- cubic CdSe (cadmium selenide) in #225, Sn_Se, on 1 of 16 sublattice sites: TM (remark: doubtful: it includes the strain energy of another functional's geometry) substitution energy 2.8 eV
- rhombohedral Mg4YCu2 intermetallic in #166, (10-11) slab, thickness t = 8.1 Å: HSE06 work function 3.7 eV
- tetragonal Zr2MoGe2 (zirconium molybdenum germanide) in #127: PBEsol formation energy -0.8 eV/atom
- TiNb in Pm-3m, (110) surface, 9.1 Å film: PBEsol surface energy 2.0 J/m2
- trigonal Y3Bi2S (yttrium bismuth sulfide) in #164, P_Bi, on 1 of 8 sublattice sites: r2SCAN lattice constant a 4.256 Å, lattice constant c 10.40 Å, mean distance from the doped site to its 6 nearest neighbours 2.878 Å, change in volume per atom -2.352 %
- monoclinic Cu5CoPt2Ni6 intermetallic in #8: EAM (force field) volume 12 Å³/atom
- monoclinic LaCr4Al8 intermetallic in #12: r2SCAN density of states within about 0.4 eV of the Fermi level 0.552 states/eV per atom, spin polarisation near the Fermi level -9.53 %, largest spin moment on one atom 1.206 μB
- Ba2Au4Ga3Sn in C222, In substituting for Au (site 2 of 3), 1 in 12: PET-OMat-S (machine-learned potential) substitution energy 0.6 eV
- (11-20)-oriented ilmenite-type SnCaO3 surface, thickness t = 8.3 Å: HSE06 ionization energy 7.3 eV; vs lab value: SnCaO3 (Pnma): ionisation energy 8.207 eV (film, 17 nm, in situ UPS)
- tetragonal ScCo4Sn2Ge4 (scandium cobalt tin germanide) in #121, (100) slab, thickness t = 9.7 Å: r2SCAN+rVV10 density of states within about 0.2 eV of the Fermi level 0.551 states/eV per atom
- tetragonal HfRh6Sb (hafnium rhodium antimonide) in #123: LDA density of states within about 0.4 eV of the Fermi level 0.783 states/eV per atom
- CdSiSb2 in I-42d: PET-OMat-S+D3(BJ) (machine-learned potential) shear modulus (Hill average) 19.98 GPa, Young's modulus (Hill average) 52.74 GPa, elastic constant C11 69.84 GPa, elastic constant C12 42.48 GPa, elastic constant C13 38.92 GPa, elastic constant C33 60.81 GPa
- monoclinic HfNb6Mo2 intermetallic in #12, (001) slab, thickness t = 9.3 Å: HISS work function 3.5 eV
- (11-20)-oriented hexagonal Mo2CrCN2 surface in #187, thickness t = 5.6 Å: PBEsol density of states within about 0.2 eV of the Fermi level 0.561 states/eV per atom
- tetragonal Nb3Au2 intermetallic in #139, Sn_Au, on 1 of 10 sublattice sites: PBEsol substitution energy 0.3 eV
- rhombohedral Sc6AlN7 (scandium aluminum nitride) in #148, O_N (next to 6 Sc), on 1 of 14 sublattice sites: r2SCAN (remark: doubtful) substitution energy -3.0 eV
- tetragonal BaH5O3Cl in #129, Sr_Ba, on 1 of 4 sublattice sites: SCAN0 calculated widest gap near the Fermi level 7.845 eV, calculated gap between filled and empty levels 7.845 eV
- Y3GaS6 in Cmc21, Sn substituting for Ga, 1 in 4: DD-RSH-CAM calculated widest gap near the Fermi level 1.485 eV, calculated gap between filled and empty levels 1.192 eV, net spin moment of the cell 1 μB, largest spin moment on one atom 0.222 μB; vs lab value: undoped Y3GaS6 (Cmc21): band gap 2.88 eV (powder, optical absorption edge)
- Ti3Rh2Pd in P4/mmm: r2SCAN density of states within about 0.2 eV of the Fermi level 1.252 states/eV per atom
- monoclinic ordered Ba0.5Sr0.5Tl2S2 in #10: LDA hole mass (harmonic mean over directions) 0.350 m_e
- orthorhombic Au2Al intermetallic in #36, (010) slab, thickness t = 8.9 Å: BEEF-vdW density of states within about 0.2 eV of the Fermi level 0.378 states/eV per atom
- Mg4PdAu2 intermetallic, (0001) thin film, about 15 Å thick, orientation given in the ordered crystal's axes, with silver in place of the outermost magnesium: PBEsol work function 4.1 eV
- Sc5Pd4Al intermetallic, (101) thin film, thickness ≈ 10 Å, indexed as {510} in the underlying cubic cell, Ni substituted for the outermost Pd: PBEsol work function 3.8 eV
- Nb4W2C5 in C2, P substituting for C (site 4 of 5), 1 in 15: r2SCAN substitution energy 1.7 eV